Calculated properties

r²SCAN+D3(BJ)-ATM predicts that GeSeTe (Immm, #71) (at 1.5 GPa) has a density of electronic states g(E) within roughly 0.2 eV on either side of the Fermi level of 0.200 states/eV per atom.

HSE06 gives NaGaSTe (Ima2, #46) (at 4.5 GPa) a calculated band-gap energy of 2.0 eV.

In the lab, unstrained TiPt (Pm-3m) shows a volume of 16.26 Å³/atom (diffraction). MEAM (force field) gives B19 TiPt (+2% biaxial strain in the (100) plane) a cell volume per atom of 16 A^3/atom.

Experimentally, unstrained Hf3S5Se (alloy, P-3m1) has a band gap of 1.73 eV (300 K, optical absorption edge). r²SCAN+D3(BJ) gives Hf3S5Se (Cm, #8) (+0.75% shear strain between [010] and [100]) a calculated band-gap energy of 1.2 eV.

LDA predicts that Pt3In (I4/mmm, #139) (+2.4% uniaxial strain along [110], other dimensions held) has a density of electronic states g(E) within roughly 0.2 eV on either side of the Fermi level of 0.873 states/eV per atom, a Fermi-surface average of vF of 3.324 10⁵ m/s, a total energy per atom referenced to zero strain of 8.384 meV per atom and a uniaxial tensile stress (negative in compression) of 6.640 GPa.

PET-OMat-S (machine-learned potential) predicts that Ta3W6Mo2 (C2/m, #12) has a Hill-averaged shear modulus GH of 99.94 GPa, a polycrystalline Young's modulus (Hill) of 265.5 GPa, a νH of 0.328, an aggregate compressional wave velocity VP of 4.833 km/s, a polycrystalline transverse sound velocity of 2.443 km/s and an elastic Debye temperature θD of 319.9 K.

PET-MAD-S 1.6 (machine-learned potential) predicts that LaRu2Si (Cmcm) has a Hill-averaged shear modulus GH of 48.58 GPa, a polycrystalline Young's modulus (Hill) of 129.4 GPa, a νH of 0.333, an aggregate compressional wave velocity VP of 4.905 km/s, a polycrystalline transverse sound velocity of 2.457 km/s and an elastic Debye temperature θD of 307.2 K.

mBEEF gives Nb7Ru (Im-3m) a density of electronic states g(E) within roughly 0.2 eV on either side of the Fermi level of 1.069 states/eV per atom.

rev-vdW-DF2 predicts that OF2 (Pnma) (remark: doubtful: the pseudopotential, basis or grid may have caused an error) has an average electron effective mass of 2.27 m₀.

r²SCAN gives Fe3Zn (R-3m, #166) a magnetization M of 1.9 Bohr magnetons per atom.

HSE06+D3 predicts that C6H10F6N2Si (P2/c, #13) has a calculated minimum vertical band gap of 5.595 eV.

PBEsol predicts that NaBaCoH6 (F-43m, #216) has a calculated minimum vertical band gap of 1.872 eV.

r²SCAN gives Cd3AsCl3 (Pm, #6) a theoretical density of 3.936 g/cc, a mean nearest-neighbour distance of 2.551 Å, a lattice parameter along the a axis of 7.030 Å, a b of 4.483 Å, a c lattice constant of 7.032 Å and an average of the 4 shortest interatomic distances from the Cd site of 2.607 Å.

PBEsol+DMFT predicts that FeCl2F6 (R-3, #148) (at 1.5 GPa) has a maximum long-time d-shell magnetic moment in the paramagnetic phase of 2.947 μ_B and a largest equal-time local magnetic moment of any d shell of 3.156 μ_B.

TPSS predicts that PbMg5S4Se2 (P3m1, #156) (remark: doubtful: it includes the strain energy of another functional's geometry) has a formation energy of -1.3 eV/atom.

HSE06 predicts that ZnZrPd2 (P63/mmc, #194) has an incompressibility of 148 GPa.

r²SCAN+rVV10 predicts that VPtSe4 (C2/m) (on the lattice of MnPtSe4) has a magnetization M of 0.2 Bohr magnetons per atom.

SevenNet-0 (machine-learned potential) predicts that NaGaHfTe4 (Cm, #8) has a formation energy of -0.7 eV/atom.

BEEF-vdW gives Y2Ni3InGe4 (P-4m2) a calculated band-gap energy of 0.0 eV.

HSE06+BSE predicts that SrCaZn4Al4N8 (P1) has a refractive index at 589 nm including excitonic effects of 2.470.

BLYP predicts that Sc4CoAg3 (P4/mmm, #123) has a magnetization M of 0.0 Bohr magnetons per atom.

As measured, unstrained Cu3PSe4 (Pmn21) has a volume of 20.39 Å³/atom (diffraction). r²SCAN gives enargite-type copper selenophosphate (+2% uniaxial strain along [100]) a cell volume per atom of 21 A^3/atom.

PET-MAD-S 1.6 (machine-learned potential) predicts that Mo2S3 (P21/m) (+2.25% biaxial strain in the (001) plane, other dimensions held) has a total energy per atom referenced to zero strain of 11.08 meV per atom and a mean biaxial stress (tension positive) of 4.492 GPa.

rVV10 gives GeBi2Te4 (R-3m, #166) (+2% biaxial strain in the (10-10) plane, other dimensions held) an average electron effective mass of 0.13 m₀.

LDA gives Ba2SrAlO (P4/mmm, #123) (on the lattice of Ba2SrInO) a density of electronic states g(E) within roughly 0.2 eV on either side of the Fermi level of 0.695 states/eV per atom, a Hill-averaged shear modulus GH of 24.30 GPa, a polycrystalline Young's modulus (Hill) of 60.88 GPa, an elastic tensor component C11 of 72.22 GPa, an elastic tensor component C12 of 16.53 GPa and an elastic tensor component C13 of 30.16 GPa.

PBEsol predicts that Au3NbS3Se (R3m, #160) has an orientationally averaged effective hole mass (harmonic average) of 0.463 m₀.

PBEsol predicts that Ba2PtCoSb2 (P-6m2) has a cell volume per atom of 28 A^3/atom.

r²SCAN predicts that TiSeS4 (P2/m, #10) (-3.6% biaxial strain in the (100) plane, other dimensions held) has a photon energy at which the absorption coefficient reaches 10 μm⁻¹ of 1.127 eV, a reflectance R at λ = 589 nm of 35.64 %, a refractive index at 589 nm of 2.852, a 589 nm extinction coefficient of 1.699, a refractive index at 193 nm of 1.018 and a 193 nm extinction coefficient of 2.235.

OFR2 gives NbNi3 (P63/mmc, #194) a density of electronic states g(E) within roughly 0.2 eV on either side of the Fermi level of 0.562 states/eV per atom.

MS-B86bl gives CePt2Zn3 (P6/mmm, #191) a magnetization M of 0.2 Bohr magnetons per atom.

PBEsol gives Cd5MgTe5S (Cm) a formation energy of -0.4 eV/atom.

optB88-vdW predicts that C6H8N2O2 (P21/c, #14) (+2.4% biaxial strain in the (001) plane) (remark: doubtful: the cell may not be fully relaxed) has an average electron effective mass of 2.92 m₀.